tetragonal GeP (I4mm)
functional: PBEsol
average volume per atom: 17.6 Å³/atom
experiment: GeP (C2/m): volume = 20.75 Å³/atom (90 K, diffraction)

BaSn2Te3 (C2/c)
functional: LDA
remark: doubtful
average volume per atom: 34.4 Å³/atom

Hf2AlGa5 (Cmmm)
functional: BEEF-vdW
average volume per atom: 17.3 Å³/atom

YTaSe4 (C2/c)
functional: MACE-MPA-0 (machine-learned potential)
average volume per atom: 25.3 Å³/atom